Simulation summary

- Y₄SnGe₃O₁₄ in R3̄m: DFT-r2SCAN clamped-ion permittivity ε_∞ computed with the r2SCAN functional 4.07
- chalcopyrite silver aluminium telluride: DFT-r2SCAN clamped-ion permittivity ε_∞ computed with the r2SCAN functional 7.59
- ZnTe in F-43m: DFT-r2SCAN clamped-ion permittivity ε_∞ computed with the r2SCAN functional 7.85; vs measured: electronic permittivity 7.28
- CsHTe·H₂O in P1: DFT-r2SCAN clamped-ion permittivity ε_∞ computed with the r2SCAN functional 2.87
- LiLuMgN₂ in P3m1: DFT-r2SCAN clamped-ion permittivity ε_∞ computed with the r2SCAN functional 5.90
- ditellurium pentoxide in P2₁: DFT-r2SCAN clamped-ion permittivity ε_∞ computed with the r2SCAN functional 4.27
- Ca3In2N4 in C2/m: DFT-r2SCAN clamped-ion permittivity ε_∞ computed with the r2SCAN functional 6.64
- CuC₄N₃ in P1: DFT-r2SCAN clamped-ion permittivity ε_∞ computed with the r2SCAN functional 3.99
- TlBa2VO6 in Fm-3m: DFT-r2SCAN clamped-ion permittivity ε_∞ computed with the r2SCAN functional 6.35
- B4 zinc(II) oxide: DFT-r2SCAN clamped-ion permittivity ε_∞ computed with the r2SCAN functional 4.35; vs measured: electronic permittivity 3.7 (wurtzite, 298 K)
- CsSrBiO₃ in P3: DFT-r2SCAN clamped-ion permittivity ε_∞ computed with the r2SCAN functional 3.46
- ilmenite cadmium metastannate: DFT-r2SCAN clamped-ion permittivity ε_∞ computed with the r2SCAN functional 4.30
- Ge₂(SH)₂S₃ in Fdd2: DFT-r2SCAN clamped-ion permittivity ε_∞ computed with the r2SCAN functional 4.16
- magnesium nitride in P3̄m1: DFT-r2SCAN clamped-ion permittivity ε_∞ computed with the r2SCAN functional 5.01
- LuSbO₄ in P2/c: DFT-r2SCAN clamped-ion permittivity ε_∞ computed with the r2SCAN functional 3.99
- Sr₂ZnBeF₈ in P2₁: DFT-r2SCAN clamped-ion permittivity ε_∞ computed with the r2SCAN functional 2.13